Simulation summary

Within DFT (LDA), Pb2Hg2S3Se (P3m1) is found to have a calculated bandgap energy of 0.19 eV.

Within SCAN, Sr2TiVO6 (#123) is found to have a calculated bandgap energy of 0.00 eV.

GaNbSe4 (P2/m) was studied in DFT-PBEsol, where its calculated bandgap energy equals 0.00 eV.

Within DFT (LDA), AlGa3O6 (Cm) is found to have a calculated bandgap energy of 2.69 eV. In the lab, Al0.5Ga1.5O3 (alloy, monoclinic beta, C2/m) shows a band gap of 5.15 eV (film, XPS energy loss onset).

Within DFT (LDA), wurtzite InP (P63mc) (+6.75% shear strain between [11-20] and [1-100]) (remark: doubtful: the gap is so narrow that the bands may be crossed or inverted) is found to have a calculated bandgap energy of 0.07 eV. As measured, InP (P63mc) has a band gap of 1.42 eV (nanostructure, 300 K, photoluminescence).

Sr2ZrSnO6 (#87) (under uniaxial strain of -0.8% in the [001] direction) was studied in DFT (LDA), where its calculated bandgap energy equals 4.09 eV.

Within DFT (LDA), Hf2ZrSe6 (#164) (remark: doubtful: the gap is so narrow that the bands may be crossed or inverted) is found to have a calculated bandgap energy of 0.07 eV.

PbVGe2 (#123) was studied in DFT (r2SCAN), where its calculated bandgap energy equals 0.00 eV.